When Ba2SrTeO6 (#148) is calculated with r2SCAN meta-GGA, the volume is 15.9 Å³ per atom. We ran SevenNet-0 (machine-learned potential) on In3As2Sb (#8) and found that its volume is 31.8 Å³ per atom. We ran DFT (PBEsol) on Au3In (Pm-3m) and found that its volume is 17.9 Å³ per atom. Experiment gives Au3In (Pmmn) a volume of 17.98 Å³/atom (diffraction). When pyrite-type silica (at 8 GPa) is calculated with DFT (PBE), the volume is 7.3 Å³ per atom. Experiment gives SiO2 (P3221) at ambient pressure a volume of 12.58 Å³/atom (298 K, diffraction). When ordered In0.6Al0.4As (#8) (-0.75% biaxial strain in the (001) plane) is calculated with r2SCAN meta-GGA, the volume is 25.8 Å³ per atom. We ran DFT (PBE) on MnCo4Ni3 (#115) (+2% uniaxial strain along [001]) and found that its volume is 11.2 Å³ per atom. We ran DFT (PBE) on IrCu2 (#164) (-1.5% biaxial strain in the (0001) plane) and found that its volume is 12.8 Å³ per atom. When magnesium orthosilicate (#139) is calculated with PBE+D3(BJ), the volume is 9.1 Å³ per atom. As measured, Mg2SiO4 (Pnma) has a volume of 10.33 Å³/atom (298 K, diffraction).